formula	symmetry	case	method	bulk modulus [GPa]	experiment
In2AlAs3	I-4m2	-	DFT (PBE)	54	-
tetragonal GeS2	I-42d, #122	-	PBE+D3(BJ)	25	GeS2 (amorphous): bulk modulus = 13.5 GPa
CdMg	P-6m2	-	DFT-LDA	53	-
ordered Sn0.375Si0.625	Cmm2, #35	-	GFN1-xTB (tight binding)	73	-
HfC	P6_3/mmc, #194	initially wurtzite	PET-MAD-S 1.6 (machine-learned potential)	171	HfC (rock salt, Fm-3m): bulk modulus = 243 GPa (single crystal, from measured single-crystal elastic constants)
InGa4AlAs6	P3m1, #156	-	PET-MAD-S 1.6 (machine-learned potential)	63	-
Sc2YGaN4	Pmmm, #47	-	PET-OMat-S (machine-learned potential)	178	-
CuInS2	P6_3/mmc, #194	-	DFT (PBE)	57	CuInS2 (I-42d): bulk modulus = 75 GPa
Hf3SSe5	P3m1, #156	-	PBE+D3(BJ)	38	-
In2Ga2As3Bi	P3m1, #156	-	PET-OMat-S (machine-learned potential)	43	-
ordered Sn0.5Ge0.5Se0.5Te0.5	P4/mmm, #123	-	PET-MAD-S 1.6 (machine-learned potential)	47	-
LiInTe2	P3m1, #156	-	MACE-MPA-0 (machine-learned potential)	21	-
antiperovskite MgCo3C	-	-	DFT (PBEsol)	219	-
ordered Cd0.5Hg0.5Te	Pmn2_1, #31	-	DFT (PBE)	34	-
Ga2AlNP2	P3m1, #156	-	DFT (PBEsol)	98	-
MnPtP	F-43m, #216	-	PET-OMat-S (machine-learned potential)	122	-
BP	P6_3/mmc, #194	-	rev-vdW-DF2	71	BP (F-43m): bulk modulus = 172 GPa
KPb2PCl2	P-6m2, #187	-	PET-MAD-S 1.6 (machine-learned potential)	33	-
TaSbO5	Cmcm, #63	-	DFT (PBE)	191	-
omega-phase Ti	-	-	MEAM (force field)	105	bulk modulus = 107 GPa (equation of state from high pressure-temperature diffraction)
YGa2AlN4	P2/m, #10	at the lattice parameters of YSc2AlN4	PET-OMAD-S (machine-learned potential)	123	-
ordered LiTa0.5Nb0.5O3	R-3, #148	-	PET-OMAD-S (machine-learned potential)	140	-
trigonal Se	-	-	r2SCAN meta-GGA	14	bulk modulus = 9.1 GPa (hexagonal, 298 K)
ordered Mg0.5Hg0.5S	P-4m2, #115	-	WC	57	-